{"formula": "Ni7Ru", "sg": "Im-3m", "case": "same cell size and shape as Fe7Ru", "xc": "PBE", "net moment [μB/atom]": 0.6}
{"formula": "paraelectric Bi2O9SrTa2", "sg": "I4/mmm", "case": "(001)-plane biaxial strain: -1%", "xc": "PBEsol", "mean electron mass [m_e]": 0.41}
{"formula": "cubic NbO3Sr", "case": "(001)-plane biaxial strain: -1%", "xc": "PET-MAD-S 1.6 (machine-learned potential)", "volume [Å³/atom]": 13, "experimental value": "unstrained NbO3Sr (Pnma): volume 13.07 Å³/atom (diffraction)"}
{"formula": "Hf4S5Se3", "case": "2D sheet, biaxially strained in plane by +1.2%", "xc": "PBEsol", "mean distance to the nearest neighbour [Å]": 2.569, "height between the outermost atoms [Å]": 3.209, "shortest distance from Se to its first shell of neighbours [Å]": 2.660, "longest distance from Se to its first shell of neighbours [Å]": 2.675}
{"formula": "C6Hf2Ta3W", "sg": "Cm", "case": "(001)-plane biaxial strain: -1%", "xc": "PBEsol", "density of states within about 0.4 eV of the Fermi level [states/eV per atom]": 0.316}
{"formula": "LiPb", "sg": "Amm2", "xc": "PBE+D3(BJ)", "calculated band gap [eV]": 0.0}
{"formula": "GeO8Si3", "sg": "C2/m", "case": "(010)-plane biaxial strain: -1%", "xc": "PBE", "mean electron mass [m_e]": 0.43}
{"formula": "CuIr2Ni", "sg": "I4/mmm", "xc": "SCAN", "volume [Å³/atom]": 12}
{"formula": "MoS2", "case": "2D sheet, uniaxially strained by +0.5% along a shortest lattice vector", "xc": "PBE", "electron affinity [eV]": 4.3}
{"formula": "Ba2O6PbZr", "sg": "Fm-3m", "xc": "HSE06@PBE", "calculated smallest direct gap [eV]": 4.139}
{"formula": "CuMg2", "sg": "Fddd", "case": "uniaxial strain ε = -1% along [010]", "xc": "r2SCAN", "volume [Å³/atom]": 18, "experimental value": "unstrained CuMg2 (Fddd): volume 18.22 Å³/atom (diffraction)"}
{"formula": "NiSi", "sg": "P63/mmc", "case": "initial structure: NiAs type", "xc": "PBEsol", "volume [Å³/atom]": 12, "experimental value": "NiSi (Pnma): volume 12.10 Å³/atom (diffraction)"}